First-principles data

CsSnGaF6 (P1, No. 1) | DFT (PBEsol) | Debye characteristic temperature from elastic data: 190.6 K
BaAl2Se4 (I422, No. 97) | HSE06 hybrid DFT | calculated VBM–CBM gap: 4.17 eV
IrCuIn2 (Pmmm, No. 47) | r2SCAN meta-GGA | calculated density: 12.01 g/cm^3 | average nearest-neighbour interatomic distance: 2.817 Å | unit-cell edge length a: 3.109 Å | cell length b: 3.664 Å | lattice constant c: 5.888 Å | ⟨d_NN⟩ (Cu site, 14-fold coordination): 2.997 Å
double perovskite Ba2LuNbO6 | MACE-MPA-0+D3(BJ) (machine-learned potential) (remark: without LO-TO splitting) | maximum zone-center phonon frequency (no LO-TO splitting): 797 cm⁻¹
Hf3Fe2Ni (P4/mmm, No. 123), +3% axial strain along [100] at fixed cross-section | LAK | calculated VBM–CBM gap: 0.00 eV
TiRh2Li (P4/mmm, No. 123) | HSE06 hybrid DFT | Debye characteristic temperature from elastic data: 411.9 K
RhAl3 (C2/c, No. 15) | DFT (PBEsol) | bulk modulus K: 128 GPa
RbBiS2 (R-3m, No. 166) | DFT (PBEsol) | unit-cell edge length a: 4.120 Å | lattice constant c: 22.88 Å | calculated density: 5.311 g/cm^3 | average nearest-neighbour interatomic distance: 2.951 Å
MgRu2ZnGa2 (P-3m1, No. 164) | DFT (PBEsol) (remark: without LO-TO splitting) | maximum zone-center phonon frequency (no LO-TO splitting): 329 cm⁻¹
InAl2GaAsSb3 (Pm, No. 6) | r2SCAN meta-GGA | calculated VBM–CBM gap: 0.48 eV
rock salt SrO, -2.4% axial strain along [111] at fixed cross-section | DFT (PBEsol) | lowest q = 0 optical phonon frequency ν_opt (minus sign if imaginary): 218.4 cm⁻¹ | relative permittivity ε_r (electronic contribution, averaged over directions): 3.901 | polarization-averaged long-wavelength refractive index: 1.975 | signed birefringence (n_ε − n_ω): -0.009; vs expt.: unstrained SrO (Fm-3m): electronic permittivity = 3.46, refractive index = 1.802 (long-wavelength limit, n infinity)
Rb2Na2HfTe4 (C222, No. 21) | r2SCAN meta-GGA (remark: without LO-TO splitting) | maximum zone-center phonon frequency (no LO-TO splitting): 223 cm⁻¹